Simulation summary

Bi$_2$O$_2$Se (bismuth oxyselenide) (space group I4/mmm) / AM05 / volume per atom 19 Å^3/atom; vs lab value: volume 18.49 Å³/atom (diffraction)
TiWNb5Ru7 (space group Amm2) / PET-OMat-S (machine-learned potential) / formation enthalpy -0.2 eV atom⁻¹
Na$_2$FI (space group R-3m) / DFT (PBEsol) / volume per atom 22 Å^3/atom
PtNi3Si4 (space group Pm), +1.5% uniaxial strain along [010] / DFT (PBE) / a 5.253 Å / b-axis length 3.488 Å / unit-cell parameter c 5.710 Å / ρ 7.673 g/cm^3 / average nearest-neighbor distance 2.322 Å / shortest Pt–X distance (X in the first shell) 2.387 Å
Au$_2$CuSn (space group P3m1) / DFT (PBE) / formation enthalpy 0.1 eV atom⁻¹
ordered In$_{0.75}$Ga$_{0.25}$N (space group P3m1), +1.5% (0001) biaxial strain, out-of-plane dimension fixed / DFT (PBEsol) / E$_{strain}$ 6.159 meV atom⁻¹ / mean in-plane stress σ$_∥$ (positive = tensile) 4.617 GPa
rock-salt nickel hydride / DFT (PBE) / ⟨v$_F$⟩ 4.077 10⁵ m/s
InF3 (space group R-3c) / DFT-LDA / volume per atom 13 Å^3/atom; vs lab value: volume 15.19 Å³/atom (diffraction)
ordered PbS$_{0.25}$Se$_{0.75}$ (space group P-6m2) / PET-OMat-S (machine-learned potential) / formation enthalpy -0.5 eV atom⁻¹
SnZnO$_2$ (space group Pm), under 2 GPa / optB88-vdW+U (remark: doubtful: so small a gap may close between the k-points) / calculated band-gap energy 0.1 eV
Sn2PtSSe5, sheet, +3% biaxial strain in its plane / DFT (PBE) (remark: doubtful) / CBM depth below vacuum 4.7 eV
TiSi$_2$C$_3$ (space group P3m1), uniaxial strain ε = +2% along [0001] / DFT (PBE) / calculated minimum direct band gap 1.155 eV
Zn$_2$HfSnO$_6$ (space group R3), (11-20) in-plane biaxial strain of +1.6% / DFT (PBEsol) / calculated band-gap energy 2.5 eV
KLaNBr (space group R3m), (11-20) in-plane biaxial strain of -0.8% / DFT (PBEsol) / mean in-plane stress σ$_∥$ (positive = tensile) -0.624 GPa
LaSc$_2$AlO$_6$ (space group R32) / DFT (PBE) / formation enthalpy -3.2 eV atom⁻¹
ordered ZnSe$_{0.5}$Te$_{0.5}$ (space group R3m), (0001) in-plane biaxial strain of +1% / DFT (PBEsol) / softest optical mode frequency at q = 0 (negative if unstable) 44.44 cm^-1
CsRb2Fe3F9 (space group P63/mmc) / PBE+U / highest spin magnetic moment among all atomic sites 3.770 μB
CrVAsP (space group P3m1), under 1.5 GPa / PET-OMat-S (machine-learned potential) / volume per atom 14 Å^3/atom
alpha-chromium metal / MACE-MPA-0 (machine-learned potential) / bulk modulus 202 GPa; vs lab value: bulk modulus 160.3 GPa (293 K)
InCu$_7$O$_4$ (space group P2/m), uniaxial strain ε = +2% along [001] / MACE-MPA-0 (machine-learned potential) / E$_{strain}$ 0.562 meV atom⁻¹ / uniaxial stress σ (positive in tension) 0.650 GPa
orthorhombic NiGe (space group Pnma) / DFT (PBE) / volume per atom 14 Å^3/atom; vs lab value: volume 13.40 Å³/atom (diffraction)
ZrCl$_4$ (zirconium(IV) chloride) (space group P2/c), uniaxial strain ε = -1.2% along [100] / HSE06@PBE / calculated minimum direct band gap 5.223 eV
Sr$_3$ZrTi$_2$O$_9$ (space group P-3m1), uniaxial strain ε = -3% along [0001] / DFT-LDA / directionally averaged hole effective mass (harmonic mean) 1.159 m_0 / E$_{strain}$ 8.927 meV atom⁻¹ / uniaxial stress σ (positive in tension) -7.675 GPa
TaMo2ReS8 (space group Pmm2) / HSE06 hybrid DFT / calculated band-gap energy 1.2 eV